With r2SCAN+D3(BJ), we obtain for Ti$_{3}$C$_{2}$As [P6$_{3}$/mmc, No. 194] (-1% biaxial strain in the (10-10) plane) a density of states within about 0.4 eV of the Fermi level of 0.398 states/eV per atom, an energy relative to the unstrained cell of 2.196 meV/atom and a mean in-plane stress, positive in tension of -3.209 GPa.
Calculations on Sc$_{3}$Sb$_{2}$Te [C2/m, No. 12] (C2/m order) with optB88-vdW yield a density of states within about 0.4 eV of the Fermi level of 0.483 states/eV per atom.
Calculations on Mg$_{2}$Ti$_{3}$GaO$_{8}$ [R$\bar{3}$m, No. 166] (on the lattice of Mg2Al3GaO8) with PBEsol yield a density of states within about 0.4 eV of the Fermi level of 0.439 states/eV per atom.
With TASK, we obtain for TiIrSi [Pnma] a density of states within about 0.4 eV of the Fermi level of 0.580 states/eV per atom.
Calculations on Ta$_{8}$Co$_{2}$AlGa [P422, No. 89] with mBEEF yield a density of states within about 0.4 eV of the Fermi level of 0.811 states/eV per atom.
When PtFe (P4/mmm) is measured, the ordered moment is 2.8 μB (for Fe, by neutron diffraction, on a bulk sample). With PBEsol+SOC, we obtain for L10 PtFe [P4/mmm, No. 123] (remark: not the ground state) a density of states within about 0.4 eV of the Fermi level of 1.195 states/eV per atom, a largest spin moment on one atom of 2.801 μB and a largest orbital moment on one atom, in size of 0.072 μB.
With LDA, we obtain for Al$_{4}$Zr$_{2}$C$_{5}$ [R$\bar{3}$m, No. 166] (+1.5% uniaxial strain along [1-100]) a density of states within about 0.4 eV of the Fermi level of 0.174 states/eV per atom.
With r²SCAN, we obtain for Ca2PdIrIn [Pmmn] (Pmmn order with 100% unlike pairs) a density of states within about 0.4 eV of the Fermi level of 0.435 states/eV per atom and an energy relative to the Pmmn order with 0% unlike pairs of 18.81 meV/atom.
Calculations on In$_{4}$Al$_{2}$N$_{3}$Sb$_{3}$ [P3m1, No. 156] with r²SCAN yield a density of states within about 0.4 eV of the Fermi level of 0.304 states/eV per atom.
Calculations on MnAu9Cu2 [P4/mmm] with r²SCAN yield a density of states within about 0.4 eV of the Fermi level of 0.319 states/eV per atom, a spin polarisation near the Fermi level of -17.05 % and a largest spin moment on one atom of 4.314 μB.
Calculations on Ti$_{2}$CrCoPt$_{2}$Al$_{2}$ [Pmmm, No. 47] with PBEsol yield a density of states within about 0.4 eV of the Fermi level of 0.550 states/eV per atom, a spin polarisation near the Fermi level of 7.75 %, a largest spin moment on one atom of 0.767 μB and an energy relative to the P-4m2 order of 45.14 meV/atom.
With HSE06, we obtain for Ni$_{5}$In$_{2}$ [Cccm, No. 66] a density of states within about 0.4 eV of the Fermi level of 0.435 states/eV per atom.